We ran GGA-PBEsol on In$_{2}$PAs (P-4m2) (remark: doubtful: the gap is so narrow that the bands may be crossed or inverted) and found that its theoretical VBM–CBM gap is 0.05 eV.
When PtAg$_{2}$Cu$_{3}$ (P4mm) is calculated with PET-OMat-S (machine-learned potential), the Hill-averaged shear modulus G$_{H}$ is 34.85 GPa, the Young's modulus (Voigt–Reuss–Hill average) is 95.97 GPa, the elastic stiffness coefficient c$_{11}$ is 170.8 GPa, the elastic stiffness coefficient c$_{12}$ is 95.46 GPa, the elastic stiffness coefficient c$_{13}$ is 124.6 GPa and the elastic stiffness coefficient c$_{33}$ is 138.4 GPa.
When VOCl (Pmmn) (+0.75% biaxial strain in the (001) plane) is calculated with r²SCAN+D3(BJ), the length of lattice vector a is 3.345 Å, the cell parameter along the b axis is 3.768 Å, the unit-cell edge length c is 7.829 Å, the D$_{calc}$ is 3.446 g cm⁻³, the avg. NN distance r$_{NN}$ is 2.101 Å and the shortest V–neighbor distance in the first coordination shell is 1.965 Å. When VOCl (orthorhombic Pmmn, paramagnetic) is measured, a = 3.77, b = 3.297, c = 7.907 Å (150 K, neutron powder diffraction, on the paper's own axes). When unstrained VOCl (Pmmn) is measured, the density is 3340 kg/m³ (298 K).
When BiSbSe$_{2}$Te (R3m) (-1.2% biaxial strain in the (0001) plane) is calculated with PET-OMAD-S+D3(BJ) (machine-learned potential), the E(ε) − E(0) is 1.676 meV per atom and the mean in-plane stress σ$_{∥}$ (positive = tensile) is -0.782 GPa.
We ran PET-OMat-S (machine-learned potential) on SnSiGe$_{2}$ (P-4m2) and found that its volume per atom is 25.7 Å3/atom.
When Hf2TiMoN4 (P4mm) is calculated with GGA-PBE, the length of lattice vector a is 3.137 Å, the unit-cell edge length c is 8.870 Å, the D$_{calc}$ is 10.59 g cm⁻³ and the avg. NN distance r$_{NN}$ is 2.126 Å.
We ran GGA-PBEsol on Sc$_{2}$GaAlO$_{6}$ (Cm) (+2.4% biaxial strain in the (100) plane) and found that its length of lattice vector a is 11.85 Å, its cell parameter along the b axis is 3.236 Å, its unit-cell edge length c is 5.911 Å, its D$_{calc}$ is 4.172 g cm⁻³, its avg. NN distance r$_{NN}$ is 1.900 Å and its shortest O–neighbor distance in the first coordination shell is 1.774 Å.
When Cd$_{3}$Zn$_{5}$S$_{8}$ (P3m1) is calculated with SevenNet-l3i5 (machine-learned potential), the Hill-averaged shear modulus G$_{H}$ is 20.73 GPa, the Young's modulus (Voigt–Reuss–Hill average) is 55.89 GPa, the elastic stiffness coefficient c$_{11}$ is 88.51 GPa, the elastic stiffness coefficient c$_{12}$ is 47.67 GPa, the elastic stiffness coefficient c$_{13}$ is 42.10 GPa and the elastic stiffness coefficient c$_{33}$ is 114.5 GPa.
When NbTi$_{3}$O$_{8}$ (P2/m) (-0.5% biaxial strain in the (010) plane) is calculated with GGA-PBEsol, the first-shell Ti bond distance (max.) is 2.003 Å and the strain perpendicular to the (010) plane is 0.382 %.
We ran GGA-PBEsol on eta-Cu2In (P63/mmc) and found that its formation energy is 0.07 eV/atom. In experiments on it, the formation enthalpy is -24 kJ/mol (η).
When a sheet of BiSbI6 is calculated with GGA-PBEsol, the formation energy is -0.63 eV/atom.
We ran PBE+D3 on HAsTe$_{3}$ (R-3) and found that its formation energy is 0.23 eV/atom.